Calculated properties

LiNbO3-type ZnGeO3 in R3c | PBEsol | V/N 9.6 Å3/atom
RbNaLiNiO₂ in I4̄m2, at the lattice parameters of KNaLiNiO₂ | r2SCAN | N(E) within ~0.2 eV of EF 0.792 states/eV per atom | spin polarisation near the Fermi level -100 % | maximum site-projected spin moment 0.778 Bohr magnetons
graphite (C) in P6₃/mmc, +1.5% shear deformation between [112̄0] and [0001] | r²SCAN+rVV10 | theoretical bandgap 0.00 eV; vs measured: unstrained C (graphite, P63/mmc): band gap = 0.0 eV (0 K)
CaIr₂Sn₇ in I4/mmm | r²SCAN+rVV10+SOC | ΔEf -0.30 eV atom⁻¹
Cu₂BiMnSe₄ in I4̄2m, at the lattice parameters of Cu₂InMnSe₄ | HSE06 | maximum site-projected spin moment 4.213 Bohr magnetons
La₂CCl₂ in P3̄m1, at the lattice parameters of Gd₂CCl₂ | HISS | theoretical smallest valence-to-conduction band gap at the same k-point 1.085 eV | reciprocal of the direction-averaged inverse hole effective mass 1.054 m_0
Zn₂SnAs₃ in Cm, Cm ordering | MACE-MPA-0 (machine-learned potential) | ΔEf -0.13 eV atom⁻¹
NbCo6Ti5 in Cmmm, at 4 GPa | r2SCAN | spin polarisation near the Fermi level 66.62 % | maximum site-projected spin moment 1.416 Bohr magnetons
Mg₄PdZn₂ in R3̄m | HSE06 | N(E) within ~0.2 eV of EF 0.269 states/eV per atom | Hill shear modulus 18.49 GPa | aggregate Young's modulus Y (VRH) 49.54 GPa | elastic tensor component C11 97.10 GPa | elastic tensor component C12 47.34 GPa | elastic tensor component C13 21.13 GPa
Ta2TiMo9 in Immm | HSE06 | N(E) within ~0.4 eV of EF 0.438 states/eV per atom
Cs₂K₂CdAsP in R3̄m, ordered R3̄m structure with 100% unlike-atom pairs | PET-OMAD-S (machine-learned potential) | V/N 40.5 Å3/atom
Ir₂Sn₂SeS in Pc | SevenNet-0 (machine-learned potential) | V/N 20.0 Å3/atom
W₆TeS₃ in Amm2 | r²SCAN+rVV10 | ΔEf 0.05 eV atom⁻¹
Si₄Ge₃Sn in Amm2, at 1 gigapascals | r2SCAN (remark: doubtful: the gap is so narrow that the bands may be crossed or inverted) | theoretical smallest valence-to-conduction band gap at the same k-point 0.371 eV
Mg₄IrPdIn₂ in P6̄m2 | r2SCAN | ΔEf -0.41 eV atom⁻¹
V4Al in Fmmm | PET-OMat-S (machine-learned potential) (remark: without LO-TO splitting) | top zone-centre optical mode 313 cm^-1
WB in I4₁/amd, at the lattice parameters of MnB | PBEsol | elastic tensor component C33 1645 GPa | elastic tensor component C44 501.6 GPa | Voigt-Reuss-Hill Poisson ratio ν_VRH 0.290 | longitudinal wave speed cL in a polycrystal 8.592 km s⁻¹ | transverse acoustic velocity vT in polycrystalline form 4.676 km s⁻¹ | Debye temperature from elastic constants 776.3 K
GeSeTe, isolated sheet | vdW-DF-cx | lowest q = 0 optical phonon frequency ν_opt (minus sign if imaginary) 77.53 cm^-1
Ti₄CrMoFe₂ in P4/mmm | PBEsol | B0 193 GPa
Ca₈Pd₆CuAg in Fmm2 | r2SCAN | unit-cell edge length a 7.963 angstrom | unit-cell parameter b 8.785 angstrom | c lattice constant 21.79 angstrom | ρ 4.926 g/cm³ | average nearest-neighbor distance ⟨dNN⟩ 2.856 angstrom | minimum first-shell distance around Cu 2.559 angstrom
anti-K2NiF4-type Ca₄As₂O, under biaxial strain of +1.5% in the (100) plane | HSE06 | c lattice constant 15.66 angstrom | ρ 3.317 g/cm³ | average nearest-neighbor distance ⟨dNN⟩ 2.600 angstrom | minimum first-shell distance around O 2.260 angstrom | longest O–X distance (X = first-shell neighbor) 2.307 angstrom | ε⊥ (normal to the (100) plane) -0.568 %; vs measured: unstrained Ca4As2O (I4/mmm): c = 15.449 Å
La₂TaNbO₈ in C2, under biaxial strain of +0.8% in the (100) plane | SevenNet-l3i5 (machine-learned potential) | V/N 14.3 Å3/atom
Ag₂ZnSiSSe₃ in Cm, under biaxial strain of +1.2% in the (001) plane | PBEsol | effective mass of electrons 0.11 m_0
ZnCd3SeTe3 in R3m | BLYP (remark: doubtful: the gap is so narrow that the bands may be inverted) | reciprocal of the direction-averaged inverse hole effective mass 0.113 m_0
Mo₂GaC in P6̄m2 | PBEsol | ΔEf -0.13 eV atom⁻¹
RbUO₃Cl in P2₁/m, uniaxial ε_[100] = +3%, ε⊥ = 0 | HSE06 | theoretical smallest valence-to-conduction band gap at the same k-point 3.815 eV
GeH₂ClI in Pna2₁, at 6 gigapascals | HSE06+D3 | theoretical smallest valence-to-conduction band gap at the same k-point 4.293 eV
C₂₀F₁₈ in C2 | rVV10 | V/N 11.2 Å3/atom
YScTi₂V₂Ir₄ in C222, under biaxial strain of -1.5% in the (001) plane | r2SCAN | V/N 17.9 Å3/atom
CsKH₂Cl₄ in I422 | TPSSh | theoretical smallest valence-to-conduction band gap at the same k-point 6.477 eV
SrCuCd₂F₈ in Cmmm | HSE06 | maximum site-projected spin moment 0.849 Bohr magnetons
YSi₃ in I4/mmm | PBEsol | V/N 17.1 Å3/atom